Calculated properties

* cubic perovskite lead metastannate, lattice fixed to that of CaSnO3: HSE06@PBE computed direct gap Eg,dir 4.148 eV; vs measured: unstrained PbSnO3 (Fd-3m): band gap = 2.8 eV (powder, UV-vis diffuse reflectance)
* GeSn3C6 (Cm): PET-MAD-S 1.6 (machine-learned potential) lowest Γ-point phonon frequency excluding acoustic modes (imaginary reported as negative) -51.47 cm^-1
* NiCo2Si6 (P-3m1), ε_biax = -1.5% in the (0001) plane, all other strains zero: GFN1-xTB (tight binding) E_strain 6.607 meV/atom, mean biaxial stress (tension positive) -5.326 GPa
* Ga5AlN6 (Cm): DFT-PBE mass density 5.497 g/cc, avg. NN distance rNN 1.946 Å, lattice constant a 11.81 Å, cell parameter along the b axis 3.203 Å, cell length c 7.609 Å, β angle of the conventional unit cell 105.2 °
* Pb2HfTiO6 (I4/m), +0.8% biaxial strain in the (001) plane: DFT-HSE06 computed direct gap Eg,dir 3.670 eV
* Ca2SrTi3O9 (Amm2), -4.5% uniaxial strain along [100], other dimensions held: DFT-PBE harmonic average of the effective mass of holes over crystal directions 1.216 m_0
* gallium(III) phosphide (R-3m): HSE06@PBE computed direct gap Eg,dir 1.863 eV; vs measured: GaP (zincblende, F-43m): smallest direct gap = 2.78 eV (300 K)
* GaAlAsP (Pm), -1.5% uniaxial strain along [010]: DFT-PBEsol lattice constant a 5.600 Å, cell parameter along the b axis 3.874 Å, cell length c 7.868 Å, mass density 3.942 g/cc, avg. NN distance rNN 2.385 Å, shortest As–X distance (X in the first shell) 2.424 Å
* cubic CaZrO3 (Pm-3m), at 3 GPa: rSCAN computed VBM–CBM gap 3.9 eV
* GaIn2As3 (P3m1): DFT-HSE06 computed direct gap Eg,dir 0.163 eV
* Al4CoIr (P4/mmm): DFT-PBE DOS near EF (about ±0.2 eV) 0.383 states/eV per atom
* ordered Si0.5Ge0.5 (C2/c): GLLB-SC computed VBM–CBM gap 0.9 eV; vs measured: Si0.5Ge0.5 (alloy, amorphous): optical gap = 1.45 eV (film, hydrogenated a-Si,Ge:H, about 50 at.% Ge, glow discharge, Tauc plot)
* Ni3CoFe8 (P-3m1): EAM (force field) C44 37.21 GPa, Poisson's ratio (Voigt–Reuss–Hill average) 0.366, longitudinal wave velocity of the polycrystalline aggregate 4.770 km s⁻¹, S-wave velocity of the polycrystalline material 2.191 km s⁻¹, Debye temperature from elastic constants 326.3 K
* Ga7P6As (Imm2), +1% [100] uniaxial strain: DFT-PBE effective mass of electrons 0.09 m_0
* Ge3N2O3 (Cmc2_1): DFT-PBEsol (remark: doubtful) harmonic average of the effective mass of holes over crystal directions 0.963 m_0
* SnCdO2 (R3m): DFT-PBE mass density 6.357 g/cc, avg. NN distance rNN 2.204 Å, lattice constant a 3.887 Å, cell length c 15.76 Å, ⟨dNN⟩ (Sn site, 4-fold coordination) 2.211 Å
* RhV2O5 (Cmcm): PBE+U mean atomic volume 12 Å³ per atom
* ordered CdSe0.25Te0.75 (Cm), -1.2% biaxial strain parallel to (100): DFT-PBE harmonic average of the effective mass of holes over crystal directions 0.152 m_0, E_strain 2.349 meV/atom, mean biaxial stress (tension positive) -0.851 GPa
* Al2CaSi2 (P-3m1), +1% biaxial strain parallel to (0001): DFT-PBEsol lowest Γ-point phonon frequency excluding acoustic modes (imaginary reported as negative) 118.3 cm^-1
* ordered ZrCoAs0.5Sb0.5 (R3m): DFT-PBE computed direct gap Eg,dir 1.079 eV
* carborundum (Pmm2), +3% biaxial strain parallel to (100): DFT-PBEsol (remark: doubtful) E_strain 24.10 meV/atom
* NaClF2 (R-3m): PBE+SOC mean atomic volume 17 Å³ per atom
* Ni6As2P (P-6), +0.75% biaxial strain in the (0001) plane: r²SCAN+rVV10 (remark: doubtful: the k-mesh, or the interpolation on it, may be too coarse) DOS near EF (about ±0.2 eV) 0.607 states/eV per atom
* In4PAs2Sb (Amm2): GFN1-xTB (tight binding) (remark: without LO-TO splitting) highest optical phonon frequency at Γ 327 cm^-1
* RuCoSi4 (P4/mmm): vdW-DF2 DOS near EF (about ±0.2 eV) 0.424 states/eV per atom
* KSb2NbO6 (P4mm): SevenNet-0+D3(BJ) (machine-learned potential) formation energy -1.7 eV per atom
* B2 TiNi (Pm-3m): DFT-PBE lattice constant a 3.009 Å, mass density 6.492 g/cc, avg. NN distance rNN 2.606 Å, minimum distance from Ni to any other atom 2.606 Å; vs measured: a = 3.015 Å, density = 6.45 g/cm³ (austenite)
* HfSeTe, sheet: DFT-HSE06 (remark: doubtful) electron affinity (EA) 5.0 eV
* ordered TiSSe0.25Te0.75 (Pm), lattice fixed to that of Mo4S4SeTe3: r²SCAN+D3(BJ) avg. NN distance rNN 2.471 Å, ⟨dNN⟩ (Ti site, 6-fold coordination) 2.547 Å
* Sn2NBr, sheet, +0.8% uniaxial strain in its plane, at right angles to a shortest lattice vector: DFT-PBE ionization potential (IP) 5.4 eV
* WCs4SO6 (P3): DFT-PBE mean atomic volume 28 Å³ per atom
* NiCu2Al (Cmmm): RPBE (remark: doubtful: it includes the strain energy of another functional's geometry) formation energy -0.2 eV per atom